We ran TPSSh on CdI2-type HfSe2 (+0.5% uniaxial strain along [0001]) and found that its computed band gap is 1.03 eV. When unstrained HfSe2 (P-3m1) is measured, the band gap is 1.1 eV.

When SrCaBi2O6 (space group R3, rhombohedral) is calculated with r2SCAN+D3(BJ)-ATM, the volume is 15.1 Å³/atom.

When CaO4 (space group P2/m, monoclinic) is calculated with r2SCAN+D3(BJ), the elastic Debye temperature is 410.0 K.

We ran DFT-r2SCAN on HfCoNiSi3 (space group R3m, rhombohedral) (+1% biaxial strain in the (0001) plane, other dimensions held) and found that its lowest optical phonon at the zone centre (negative if imaginary) is 108.5 cm⁻¹.

We ran DFT-HSE06 on ordered GeS0.5Te0.5 (space group R3m, rhombohedral) (at 4 GPa) and found that its computed band gap is 0.58 eV.

We ran DFT-PBEsol on Zr2C (space group Fd-3m, cubic) (on the lattice of Ti2C) and found that its density of states within about 0.4 eV of the Fermi level is 0.615 states/eV per atom.

We ran DFT-HSE06 on NaTbO2 (space group I4_1/amd, tetragonal) (+1% biaxial strain in the (001) plane, other dimensions held) and found that its magnetic moment is 1.50 μB/atom.

We ran DFT-PBEsol on alpha-Co (space group P6_3/mmc, hexagonal) (-2% uniaxial strain along [1-100]) and found that its volume is 10.3 Å³/atom. When unstrained Co (P63/mmc) is measured, the volume is 11.08 Å³/atom (diffraction).

When PtNiCu2 (space group I4/mmm, tetragonal) is calculated with DFT-PBEsol, the bulk modulus is 213 GPa.

We ran LDA+SOC on AuIn2AsTe2 (space group I-4m2) and found that its shear modulus (Hill average) is 17.98 GPa, its Young's modulus (Hill average) is 48.73 GPa, its elastic constant C11 is 81.69 GPa, its elastic constant C12 is 38.40 GPa, its elastic constant C13 is 48.41 GPa and its elastic constant C33 is 71.17 GPa.

When Na2TeI6 (space group P-31m) is calculated with MACE-MPA-0+D3(BJ) (machine-learned potential), the volume is 39.9 Å³/atom.

When SiS2 (space group P3_221, trigonal) (at 1.5 GPa) is calculated with DFT-r2SCAN, the lattice constant a is 5.671 Å, the lattice constant c is 6.753 Å, the density is 2.442 g/cm³, the mean distance to the nearest neighbour is 2.133 Å, the shortest distance from S to its first shell of neighbours is 2.133 Å and the longest distance from S to its first shell of neighbours is 2.137 Å. Experimentally, SiS2 (Ibam) at ambient pressure has a density of 2020 kg/m³, or 2.02 g/cm³ (298 K).

We ran DFT (LDA) on Sn5SiAs6 (space group Cm, monoclinic) (remark: doubtful: it includes the strain energy of another functional's geometry) and found that its formation energy is -0.02 eV/atom.

We ran DFT-HSE06 on Pd3Co2CuIn6 (space group R-3, rhombohedral) and found that its density of states within about 0.4 eV of the Fermi level is 0.374 states/eV per atom.

We ran DD-PBE0 on ZnSiN2 (space group P3m1) and found that its computed smallest direct gap is 2.124 eV.

When GaCl2I (space group P-1, triclinic) (at 0.5 GPa) is calculated with r2SCAN+D3(BJ) (remark: without LO-TO splitting), the highest zone-center phonon is 420 cm-1.